First-principles data

formula, space group, system, method, remark, net magnetization [μB/atom], measured
MgZrCo4, F-43m, -, HISS, "doubtful: the run may have ended in a false, metastable or unconverged electronic or spin state", 0.69, -
RbNdS2, R-3m, -, TASK, -, 0.75, -
MnVRh2, P4/mmm, 1 + 1 superlattice, LDA, not the ground state, 0.70, -
MnSeTe, -, "sheet, two layers, parallel, Se over Se", r2SCAN+rVV10+SOC, -, 1.04, -
Pt4CoNi, P4/nmm, -, LDA (VWN), -, 0.62, -
CoPd3, P63/mmc, -, optPBE-vdW, -, 0.77, "CoPd3 (alloy, Fm-3m): saturation moment per atom = 0.85 μB (magnetic induction)"
MnCo2Sn, P4/mmm, -, vdW-DF2, -, 1.25, MnCo2Sn (L21): saturation moment per atom = 1.27 μB (spontaneous magnetisation at 4.2 or 5 K)
gadolinium orthovanadate, I41/amd, -, PBEsol, -, 1.17, -
V6GaNi, Pm-3, 1 + 1 superlattice, LDA, -, 0.00, -
MnCoFe6Pd2Ni2, Pm, 1 + 1 superlattice, HSE06, -, 2.16, -
TiVMo2Se4Te4, P3m1, 2 + 2 superlattice, HSE06, -, 0.09, -
NdPt2Si2, I4/mmm, -, PBEsol+SOC, -, 0.67, -
K2TiCl5, P4/mmm, -, PBEsol, -, 0.12, -
Ce2CuAgO2S2, P-4m2, 1 + 1 superlattice, SCAN+rVV10, -, 0.25, -
AlCo2, Fd-3m, -, PBEsol, -, 0.78, -
MnRh5, Cmmm, -, r2SCAN, -, 0.33, -
MnCo2, Fmmm, -, SCAN, -, 2.20, -
full-Heusler FeCo2Ge, -, -, HSE06, -, 1.50, "saturation moment per atom = 1.498 μB (polycrystal, saturation magnetization)"
MnCoSi, P63/mmc, -, AM05, -, 0.80, -
Fe2CoPt, I4/mmm, -, PBEsol, -, 1.78, -
CoRuCuAl2, Pmn21, 2 + 2 superlattice, HSE06, -, 0.27, -
TiNi2Pt2, P2/m, 1 + 1 superlattice, r2SCAN+rVV10, -, 0.30, -
TiCrMo2C2N2, P3m1, 1 + 1 superlattice, r2SCAN-L, -, 0.09, -
FeNiGe2, P6/mmm, 2 + 2 superlattice, optB86b-vdW, -, 0.32, -